DFT results

rhombohedral In₃GaBSb₅ [R3m] by DFT (r2SCAN) -> crystal density 5.620 g/cm3, average nearest-neighbor distance ⟨dNN⟩ 2.633 angstrom, lattice parameter a 4.405 angstrom, c-axis lattice parameter 54.53 angstrom, mean radius of the first coordination shell around the antimony site 2.716 angstrom
tetragonal Mo₂VSi₂ [P4/mbm], +1.2% biaxial strain in the (001) plane by DFT-PBEsol -> density of states within about 0.2 eV of the Fermi energy 0.851 states/eV per atom, energy difference ΔE with respect to the unstrained lattice 3.753 meV/atom, average in-plane stress (tensile positive) 3.720 GPa
orthorhombic BaCaTi₂O₆ [Amm2], -3% biaxial strain in the (010) plane by DFT (r2SCAN) -> longest Ca bond length in the first coordination shell 2.847 angstrom, strain along the (010) plane normal 1.692 %
hexagonal Sr₃Sb₂P [P6̄2m] by MACE-MPA-0 (machine-learned potential) -> modulus of rigidity (Hill average) 20.42 GPa, Young's modulus (Voigt–Reuss–Hill average) 50.98 GPa, C11 58.26 GPa, C12 23.01 GPa, C13 18.80 GPa, C33 66.09 GPa
CdHfF6 [Fm-3m] by DFT (r2SCAN) -> median photon energy of the optical transitions 13.10 eV
tetragonal ZrCrIr₆ [P4/mmm] by DFT (LDA) -> C13 250.2 GPa, C33 537.8 GPa, C44 260.5 GPa, maximum local spin moment 0.522 Bohr magnetons, E_MCA (positive: easy axis, negative: easy plane) -0.057 meV/atom, MAE per unit volume (positive for easy-axis anisotropy) -0.646 MJ/m³
tetragonal VMoNi₈ [P4/m] by AM05 (remark: doubtful: it includes the strain energy of another functional's geometry) -> formation energy per atom -0.1 eV/atom
monoclinic Fe₂CoMn₃ [P2/m], -1.5% biaxial strain in the (010) plane by PBEsol+SOC -> density of states within about 0.4 eV of the Fermi energy 1.285 states/eV per atom, maximum local spin moment 1.123 Bohr magnetons, magnitude of the largest atomic orbital magnetic moment 0.011 Bohr magnetons
triclinic C₇H₈O₂Te [P1̄], at 4 GPa by HLE17 (remark: doubtful) -> harmonic mean of the directional hole effective masses 1.810 m_e
ZnGa₂O₄ spinel, +0.8% uniaxial strain along [001] by GLLB-SC (remark: doubtful) -> harmonic mean of the directional hole effective masses 1.693 m_e
monoclinic C₄H₈Cl₂N₈Zn [P2₁/c], at 6 GPa by r²SCAN+D3(BJ) -> calculated electronic band gap 4.7 eV
orthorhombic MnGa₂SbO₈ [Cmmm], at 10 GPa by r²SCAN+rVV10 -> density of states within about 0.4 eV of the Fermi energy 0.226 states/eV per atom, spin polarisation near the Fermi level 75.57 %, maximum local spin moment 2.322 Bohr magnetons
n = 3 Ruddlesden-Popper Ba₄Pb₃O₁₀ by DFT (r2SCAN) -> crystal density 7.813 g/cm3, average nearest-neighbor distance ⟨dNN⟩ 2.305 angstrom, lattice parameter a 4.314 angstrom, c-axis lattice parameter 30.40 angstrom, ⟨dNN⟩ (Pb site, 6-fold coordination) 2.156 angstrom; vs measured: a = 4.287, c = 30.217 Å (neutron powder diffraction)
Fe4IrCoGe2 [P-4m2] by DFT (r2SCAN) -> mean atomic volume 12 Å^3/atom
CaRhFeP2 [I-4m2] by vdW-DF2 (remark: doubtful: it relaxed to a cell whose proportions differ from the given one's by over 8%) -> mean atomic volume 18 Å^3/atom
rhombohedral Zn₃Al₄Ga [R3̄m], +3.6% shear strain between [1-100] and [11-20] by DFT (LDA) -> density of states within about 0.2 eV of the Fermi energy 0.344 states/eV per atom